First-principles data

At the PET-OMAD-S (machine-learned potential) level, rocksalt zirconium monocarbide (at 4 GPa) shows a longitudinal acoustic velocity (polycrystalline average) of 7.838 km s⁻¹, a transverse sound velocity vt of the polycrystalline aggregate of 4.583 km s⁻¹ and a θD^el of 652.0 K. In experiments on ZrC (Fm-3m) at ambient pressure, the longitudinal speed of sound is 8.24 km/s (298 K). In experiments on ZrC (NaCl type, Fm-3m) at ambient pressure, the Debye temperature is 690 K (from elastic constants). At the PET-OMAD-S (machine-learned potential) level, AlB3N4 (#215) shows a longitudinal acoustic velocity (polycrystalline average) of 13.29 km s⁻¹, a transverse sound velocity vt of the polycrystalline aggregate of 8.144 km s⁻¹ and a θD^el of 1402 K. According to PET-OMAD-S (machine-learned potential), Ga4As3N (#215) has a longitudinal acoustic velocity (polycrystalline average) of 5.076 km s⁻¹, a transverse sound velocity vt of the polycrystalline aggregate of 2.869 km s⁻¹ and a θD^el of 353.5 K. At the GGA-PBEsol level, rock-salt BaS (Fm-3m) (-2.4% biaxial strain in the (110) plane) shows a longitudinal acoustic velocity (polycrystalline average) of 4.438 km s⁻¹, a transverse sound velocity vt of the polycrystalline aggregate of 2.461 km s⁻¹ and a θD^el of 260.0 K. According to GGA-PBEsol, zinc-blende BeSe (F-43m) (-1.2% uniaxial strain along [110]) has a longitudinal acoustic velocity (polycrystalline average) of 5.953 km s⁻¹, a transverse sound velocity vt of the polycrystalline aggregate of 3.526 km s⁻¹ and a θD^el of 454.5 K. At the GGA-PBEsol level, half-Heusler YNiBi (#216) shows a longitudinal acoustic velocity (polycrystalline average) of 4.253 km s⁻¹, a transverse sound velocity vt of the polycrystalline aggregate of 2.467 km s⁻¹ and a θD^el of 292.1 K. At the PET-OMAD-S (machine-learned potential) level, Ti3CdC (#221) shows a longitudinal acoustic velocity (polycrystalline average) of 6.697 km s⁻¹, a transverse sound velocity vt of the polycrystalline aggregate of 3.930 km s⁻¹ and a θD^el of 529.7 K. At the GGA-PBEsol level, rocksalt potassium fluoride shows a longitudinal acoustic velocity (polycrystalline average) of 4.753 km s⁻¹, a transverse sound velocity vt of the polycrystalline aggregate of 2.659 km s⁻¹ and a θD^el of 333.0 K. As measured, KF (Fm-3m) has a longitudinal speed of sound of 4.64 km/s (298 K), a transverse speed of sound of 2.571 km/s (rock salt, 295 K, Hill average of single-crystal constants, ultrasonic pulse) and a Debye temperature of 336 K (cubic). According to GGA-PBEsol, lime (calcia) has a longitudinal acoustic velocity (polycrystalline average) of 8.069 km s⁻¹, a transverse sound velocity vt of the polycrystalline aggregate of 4.841 km s⁻¹ and a θD^el of 667.6 K. Measurements on it find a longitudinal speed of sound of 8.12 km/s (298 K), a transverse speed of sound of 4.93 km/s (rock salt, polycrystal) and a Debye temperature of 674.9 K (rock salt, 298 K, from elastic constants, Hill average, pulse ultrasonics). According to LDA, rocksalt lithium fluoride has a longitudinal acoustic velocity (polycrystalline average) of 7.714 km s⁻¹, a transverse sound velocity vt of the polycrystalline aggregate of 4.659 km s⁻¹ and a θD^el of 782.4 K. Measurements on LiF (Fm-3m) find a longitudinal speed of sound of 7.2 km/s (298 K), a transverse speed of sound of 4.29 km/s (298 K) and a Debye temperature of 734 K (0 K). According to LDA, YScTa2O8 (#3) has a longitudinal acoustic velocity (polycrystalline average) of 4.439 km s⁻¹, a transverse sound velocity vt of the polycrystalline aggregate of 2.495 km s⁻¹ and a θD^el of 366.7 K. At the PET-OMAD-S (machine-learned potential) level, zinc-blende CdS (F-43m) shows a longitudinal acoustic velocity (polycrystalline average) of 4.116 km s⁻¹, a transverse sound velocity vt of the polycrystalline aggregate of 1.849 km s⁻¹ and a θD^el of 213.1 K. Experimentally, CdS (P63mc) has a longitudinal speed of sound of 4.5 km/s (single crystal, 300 K, piezoelectrically active mode) and a Debye temperature of 219 K. Experimentally, CdS (wurtzite, P63mc) has a transverse speed of sound of 1.84 km/s. At the PET-OMAD-S (machine-learned potential) level, Hf3Ge (#223) shows a longitudinal acoustic velocity (polycrystalline average) of 3.709 km s⁻¹, a transverse sound velocity vt of the polycrystalline aggregate of 1.972 km s⁻¹ and a θD^el of 244.0 K. According to GGA-PBEsol, rock-salt PbSe (Fm-3m) has a longitudinal acoustic velocity (polycrystalline average) of 3.337 km s⁻¹, a transverse sound velocity vt of the polycrystalline aggregate of 1.878 km s⁻¹ and a θD^el of 203.7 K. In the lab, PbSe (Fm-3m) shows a longitudinal speed of sound of 3200 m/s (300 K, ultrasonic pulse-echo), a transverse speed of sound of 1760 m/s, or 1.76 km/s (NaCl type) and a Debye temperature of 141 K (rock-salt). According to GGA-PBEsol, AlSb (F-43m) has a longitudinal acoustic velocity (polycrystalline average) of 4.683 km s⁻¹, a transverse sound velocity vt of the polycrystalline aggregate of 2.615 km s⁻¹ and a θD^el of 281.0 K. In the lab, it shows a longitudinal speed of sound of 4.91 km/s, a transverse speed of sound of 2.84 km/s and a Debye temperature of 292 K (zincblende, 300 K). At the GGA-PBEsol level, zincblende Sn0.5Ge0.5 ((001) in-plane biaxial strain of +1.6%) shows a longitudinal acoustic velocity (polycrystalline average) of 4.030 km s⁻¹, a transverse sound velocity vt of the polycrystalline aggregate of 2.340 km s⁻¹ and a θD^el of 251.7 K. At the PET-OMat-S (machine-learned potential) level, GeCoSi (#216) shows a longitudinal acoustic velocity (polycrystalline average) of 5.876 km s⁻¹, a transverse sound velocity vt of the polycrystalline aggregate of 2.916 km s⁻¹ and a θD^el of 404.6 K. According to GGA-PBEsol, ordered Al0.25Ga0.75Sb (#215) has a longitudinal acoustic velocity (polycrystalline average) of 4.235 km s⁻¹, a transverse sound velocity vt of the polycrystalline aggregate of 2.420 km s⁻¹ and a θD^el of 261.4 K. According to LDA, cubic strontium fluoride has a longitudinal acoustic velocity (polycrystalline average) of 5.441 km s⁻¹, a transverse sound velocity vt of the polycrystalline aggregate of 2.872 km s⁻¹ and a θD^el of 386.4 K. When SrF2 (Fm-3m) is measured, the longitudinal speed of sound is 5.248 km/s (fluorite, 295 K, Hill average of single-crystal constants, ultrasonic pulse), the transverse speed of sound is 2.844 km/s (fluorite, 300 K, Hill average of single-crystal constants, ultrasonic pulse) and the Debye temperature is 380 K. At the PET-OMAD-S (machine-learned potential) level, PtBiSe (#198) shows a longitudinal acoustic velocity (polycrystalline average) of 3.502 km s⁻¹, a transverse sound velocity vt of the polycrystalline aggregate of 1.709 km s⁻¹ and a θD^el of 203.2 K. According to PET-OMAD-S (machine-learned potential), γ-magnesium silver antimonide (at 1.5 GPa) has a longitudinal acoustic velocity (polycrystalline average) of 3.786 km s⁻¹, a transverse sound velocity vt of the polycrystalline aggregate of 1.607 km s⁻¹ and a θD^el of 192.9 K. In experiments on MgAgSb (I-4c2) at ambient pressure, the longitudinal speed of sound is 3.36 km/s and the transverse speed of sound is 1.715 km/s. At the GGA-PBEsol level, B2AsSb (#160) (-0.75% strain applied along the [0001] axis) shows a longitudinal acoustic velocity (polycrystalline average) of 6.664 km s⁻¹, a transverse sound velocity vt of the polycrystalline aggregate of 4.195 km s⁻¹ and a θD^el of 549.9 K. At the PET-OMAD-S (machine-learned potential) level, WSi2Ru (Fm-3m) shows a longitudinal acoustic velocity (polycrystalline average) of 5.554 km s⁻¹, a transverse sound velocity vt of the polycrystalline aggregate of 2.507 km s⁻¹ and a θD^el of 356.3 K. According to PET-OMAD-S (machine-learned potential), cubic diamond (carbon) (at 12 GPa) has a longitudinal acoustic velocity (polycrystalline average) of 17.58 km s⁻¹, a transverse sound velocity vt of the polycrystalline aggregate of 11.61 km s⁻¹ and a θD^el of 2148 K. When C (diamond, Fd-3m) at ambient pressure is measured, the longitudinal speed of sound is 18.6 km/s, the transverse speed of sound is 12.3 km/s (derived from measured elastic constants) and the Debye temperature is 2200 K (approximate value). At the GGA-PBEsol level, B4As3N (#215) shows a longitudinal acoustic velocity (polycrystalline average) of 8.468 km s⁻¹, a transverse sound velocity vt of the polycrystalline aggregate of 5.381 km s⁻¹ and a θD^el of 781.8 K. According to PET-OMAD-S (machine-learned potential), pyrite-type rhodium diselenide has a longitudinal acoustic velocity (polycrystalline average) of 4.863 km s⁻¹, a transverse sound velocity vt of the polycrystalline aggregate of 2.469 km s⁻¹ and a θD^el of 315.1 K. According to LDA, zincblende boron phosphide (#216) has a longitudinal acoustic velocity (polycrystalline average) of 11.43 km s⁻¹, a transverse sound velocity vt of the polycrystalline aggregate of 7.414 km s⁻¹ and a θD^el of 1078 K. When BP (F-43m) is measured, the Debye temperature is 985 K. At the PET-OMAD-S (machine-learned potential) level, Sc3SnC (Pm-3m) shows a longitudinal acoustic velocity (polycrystalline average) of 6.600 km s⁻¹, a transverse sound velocity vt of the polycrystalline aggregate of 4.111 km s⁻¹ and a θD^el of 514.9 K. At the GGA-PBEsol level, ordered Ga0.5Al0.5N (#160) ((0001) in-plane biaxial strain of -0.8%) shows a longitudinal acoustic velocity (polycrystalline average) of 8.601 km s⁻¹, a transverse sound velocity vt of the polycrystalline aggregate of 4.824 km s⁻¹ and a θD^el of 722.9 K. At the GGA-PBEsol level, ordered In0.5Al0.5N (#160) ((0001) in-plane biaxial strain of -3%) shows a longitudinal acoustic velocity (polycrystalline average) of 7.134 km s⁻¹, a transverse sound velocity vt of the polycrystalline aggregate of 3.622 km s⁻¹ and a θD^el of 523.1 K. According to GGA-PBEsol, MoWC (Pmn21) has a longitudinal acoustic velocity (polycrystalline average) of 6.555 km s⁻¹, a transverse sound velocity vt of the polycrystalline aggregate of 3.633 km s⁻¹ and a θD^el of 523.0 K. According to GGA-PBEsol, ordered Cs0.25K0.75I (#221) has a longitudinal acoustic velocity (polycrystalline average) of 2.362 km s⁻¹, a transverse sound velocity vt of the polycrystalline aggregate of 1.273 km s⁻¹ and a θD^el of 117.0 K.